Measurements on unstrained ZrGeO4 (I41/a) find a highest zone-centre phonon of 802 cm⁻¹ (powder, Raman spectroscopy). With r2SCAN meta-GGA, we obtain for ZrGeO4 [No. 65] (+3% (001) biaxial strain) (remark: without LO-TO splitting) a highest Γ-point phonon frequency of 751 cm⁻¹.

With PBEsol+U, we obtain for SrZnO2 [No. 166] (remark: without LO-TO splitting) a highest Γ-point phonon frequency of 754 cm⁻¹.